DFT results

| Crystal | Space group | System | Functional | Result | experiment |
|---|---|---|---|---|---|
| cubic K2ReBr6 | Fm-3m | - | PBE | formation energy -1.0 eV/atom | formation enthalpy = -1036 kJ/mol (solution thermochemistry) |
| CoPd3 | Pm-3m | - | PBE | net magnetic moment 0.8 μB/atom | CoPd3 (alloy, Fm-3m): saturation moment per atom = 0.85 μB (magnetic induction) |
| C$_2$N$_4$S$_2$ | C2/m, #12 | - | r2SCAN+D4 | volume 15 Å³/atom | - |
| Mn$_2$RuBr$_7$ | C2/m, #12 | double counting: following, kelvin: 600 | PBEsol+DMFT at 600 K | magnetic ions' share of the states at the poorer edge of the gap by DMFT, taken as 0 if there is no gap or a wide band sets it 78 % | - |
| SrFe2O4 | Cmmm | - | r2SCAN linear response | Curie-Weiss temperature by linear response -1078 K | - |
| GdLuSc$_2$Al$_4$ | P4/mmm, #123 | - | r²SCAN | volume 21 Å³/atom | - |
| Mg$_2$CdAs$_2$ | P3m1, #156 | - | HSE06 | calculated band gap 1.0 eV | - |
| Cs$_3$MnF$_5$ | P6$_3$/mcm, #193 | - | r2SCAN+U | formation energy -2.8 eV/atom | - |
| NbSCl | R3m, #160 | - | r²SCAN | formation energy -1.4 eV/atom | - |
| NaMnTe$_2$ | P$\bar{3}$m1, #164 | - | r²SCAN | density 5.10 g/cm³; energy above competing phases 33 meV/atom; cohesive energy 2.93 eV/atom; states at Fermi level 0.54 per eV per atom | NaMnTe2 (P3m1): density = 4.068 g/cm³ (single crystal, X-ray density, single-crystal X-ray diffraction) |
| Pt9Pb | I4/mmm | - | r²SCAN | density 20.33 g/cm³; energy above competing phases 37 meV/atom; cohesive energy 5.42 eV/atom; states at Fermi level 1.18 per eV per atom | - |
| Ta$_2$Si | I4/mcm, #140 | no spin | PBE | volume 16 Å³/atom | - |